First-principles data

r2SCAN, from the Fermi surface run on HfZnAl [Cmmm] finished: average plasma frequency ω_p = 4.11 eV
DFT-r2SCAN run on Fe5Pd7 [P4/mmm] finished: average formation energy E_f for a vacancy set = 1.25 eV
DFT-r2SCAN run on Zr2Ni3Si [P63/mmc] finished: enthalpy of formation = -0.64 eV atom⁻¹
r2SCAN+U run on MgZnFe2Ti2(PO4)6 [R3] finished: shear modulus = 61 GPa, Young's modulus E = 160 GPa
r2SCAN+rVV10 run on Bi3GaO6 [Cmc2_1] finished: enthalpy of formation = -1.49 eV atom⁻¹
DFT-r2SCAN run on Sr3Pd4In4 [I-43m] finished: ρ = 6.80 g/cm3, E_compound − E_competing phases = 56 meV atom⁻¹, cohesive energy E_c = 3.51 eV atom⁻¹, total DOS at the Fermi energy = 0.26 per eV per atom
DFT-r2SCAN run on Ag2MgSiTe4 [I-4] finished: theoretical direct band gap = 1.32 eV
r2SCAN+U, at the ground state's structure run on Ba2ZnSi2O7 [C2/c] finished: Ce(III) 5d level depth below E_C (est.) = 0.84 eV
DFT-r2SCAN run on Sr2PtZn3 [Fmmm] finished: bulk elastic modulus = 48 GPa
DFT-r2SCAN run on NiIn18Mo2O36 [P1] finished: cell volume per atom = 12.2 A^3/atom
DFT-HSE06 run on Ba2NbVO6 [I4/mmm] finished: theoretical direct band gap = 1.80 eV, ρ = 6.50 g/cm3, E_compound − E_competing phases = -14 meV atom⁻¹
a search for surface states (r2SCAN) run on ScAlN2 [Pmc2_1] (remark: may differ on a face or cut of like energy) finished: theoretical band gap narrowing due to unoccupied surface states = 0.86 eV, theoretical extent of occupied surface states into the band gap = 0.14 eV, theoretical portion of the bandgap spanned by surface states = 1.00 eV
DD-RSH-CAM, as a correction to r2SCAN+rVV10 run on CuAlTeS (010) surface [Cc] finished: DD-RSH-CAM ionization potential = 6.24 eV, EA (DD-RSH-CAM) = 3.32 eV
DFT-r2SCAN run on Tl4PbTe3 (001) surface [I4/mcm] finished: IP = 4.50 eV
DFT-r2SCAN run on CaZn2In [Pmma] finished: ρ = 5.69 g/cm3, E_compound − E_competing phases = 33 meV atom⁻¹, cohesive energy E_c = 2.22 eV atom⁻¹, total DOS at the Fermi energy = 0.33 per eV per atom
DFT-HSE06 run on AgCrSe2 (silver chromium diselenide) [R3m] finished: theoretical direct band gap = 1.92 eV; vs observed: AgCrSe2 (R3m): smallest direct gap 0.84 eV (film, 100 nm, optical absorption edge)
r2SCAN+rVV10 run on AgZn2GaSe4 [I-42m] finished: shear modulus = 23 GPa, Young's modulus E = 62 GPa
DFT-r2SCAN run on Ba5In2Al3Sn [P-6m2] finished: total magnetic moment per atom = 0.00 μ_B/atom
DFT-HSE06 run on Hf14ZrWO32 [P1] finished: theoretical bandgap = 2.68 eV
r2SCAN, against HSE06's band edges run on 8-manganese tetraphosphide, Ni-on-Mn substitution (Ni_Mn) finished: donor ionisation energy (E_C − E_D) = 0.78 eV, acceptor level above the VBM = 1.28 eV, deepest defect transition level, from the nearer of the VBM and CBM = 0.78 eV, defect-related photoluminescence (PL) peak energy = 0.77 eV, classical energy barrier to non-radiative capture at the defect = 1.49 eV
DFT-HSE06 run on Ca2Mo3O8 [Cm] finished: theoretical bandgap = 1.57 eV
DFT-r2SCAN run on Ta3Co (100) surface [Pm-3n] finished: E_vac − E_F = 4.10 eV
DFT-r2SCAN run on LiCu2S2 [P-3m1] finished: ρ = 4.30 g/cm3, E_compound − E_competing phases = 6 meV atom⁻¹, cohesive energy E_c = 3.69 eV atom⁻¹, total DOS at the Fermi energy = 0.64 per eV per atom
DFT-HSE06 run on gamma-tellurium dioxide finished: static dielectric constant κ = 14.0; vs observed: TeO2 (P41212): static permittivity 23.4 (single crystal, 298 K)
DFT-r2SCAN run on Ba4CaPdSi8B4O28 [Fmm2] finished: cell volume per atom = 13.3 A^3/atom
DFT-r2SCAN run on CeAl2Ge2 [P-3m1] finished: cell volume per atom = 22.0 A^3/atom
r2SCAN+rVV10 run on Ca3Pd2Ga9 [Immm], (100) surface finished: surface formation energy = 1.22 J/m²
DFT-r2SCAN run on TlCu2TaS4 [Ama2] finished: splitting between the lowest and next conduction bands at the conduction band minimum = 0.51 eV, minimum splitting between the top two valence bands near the VBM = 0.02 eV, m_h* along the lightest direction = 0.68 m0, highest hole effective mass in any crystal direction = 6.77 m0, depth of the highest opposite-spin valence state below the valence band maximum = 0.00 eV, energy separation between the highest and second-highest valence bands at the VBM k-point = 0.52 eV
DFT-r2SCAN run on inverse Heusler Mn2RuSi [F-43m] finished: ρ = 8.14 g/cm3, E_compound − E_competing phases = 52 meV atom⁻¹, cohesive energy E_c = 4.72 eV atom⁻¹, total DOS at the Fermi energy = 0.37 per eV per atom
band alignment (HSE06, as a correction to r2SCAN) run on Tb(SeO3)F (100) surface [P2_1/m] finished: minimum band offset relative to cubic SiC at the most stable surface (HSE06) = 1.54 eV
r2SCAN+U run on zircon-type scandium vanadate finished: ρ = 3.77 g/cm3, E_compound − E_competing phases = -53 meV atom⁻¹; vs observed: density 3600 kg/m³
DFT-r2SCAN run on TmRh3B [Pm-3m], (100) surface finished: E_ads(H) from r2SCAN = -0.77 eV, E_ads(S) from r2SCAN = -2.951 eV, r2SCAN-calculated ΔΔE_ads(H − S) = 2.18 eV